β-Si3N4 (P63/m), started as P63/m by PBEsol => compression modulus 243 GPa; vs measured: bulk modulus 234 GPa (β, ceramic, hot-pressed, textured)
bcc iridium by MEAM (force field) (remark: doubtful: the cell is unstable against strain in DFT) => compression modulus 261 GPa; vs measured: Ir (fcc, Fm-3m): bulk modulus 360 GPa (300 K, synchrotron powder XRD in diamond-anvil cell)
ScGa₂Al₃N₆ (P3m1) by PET-OMat-S (machine-learned potential) => compression modulus 171 GPa
Hf₂N₂S (P6₃/mmc) by PBEsol => compression modulus 180 GPa
ordered In₀.₈Al₀.₂N (R3m) by MACE-MPA-0 (machine-learned potential) => compression modulus 125 GPa
RuNbO₄ (P2₁/c) by MACE-MPA-0 (machine-learned potential) => compression modulus 207 GPa
spinel cadmium aluminum selenide by PET-OMAD-S (machine-learned potential) => compression modulus 68 GPa; vs measured: CdAl2Se4 (defect chalcopyrite, I-4): bulk modulus 52.1 GPa (second-order Birch-Murnaghan fit, high-pressure X-ray diffraction)
W4Mo3 (Fmm2) by PET-OMAD-S (machine-learned potential) => compression modulus 280 GPa
RuIrNi (P3m1) by PET-OMat-S (machine-learned potential) => compression modulus 264 GPa
L12 LaPb₃ by PBE => compression modulus 47 GPa
ZrSi₇C₈ (Pm) by PET-OMAD-S+D3(BJ) (machine-learned potential) => compression modulus 203 GPa
CaF2 (Fm-3m) by PBEsol => compression modulus 87 GPa; vs measured: bulk modulus 86.4 GPa (fluorite, isotropic polycrystalline average)
palladium (Pd) (Fm3̄m) by LDA => compression modulus 230 GPa; vs measured: bulk modulus 195 GPa (corrected for zero-point effects)
rock-salt cadmium(II) sulfide (Fm3̄m) by PBE => compression modulus 72 GPa; vs measured: CdS (hexagonal, P63mc): bulk modulus 59 GPa (293 K, polycrystal average from single-crystal data)
MoGeNi (I4mm) by MACE-MPA-0 (machine-learned potential) => compression modulus 176 GPa
CoCu (R-3m) by MEAM (force field) => compression modulus 197 GPa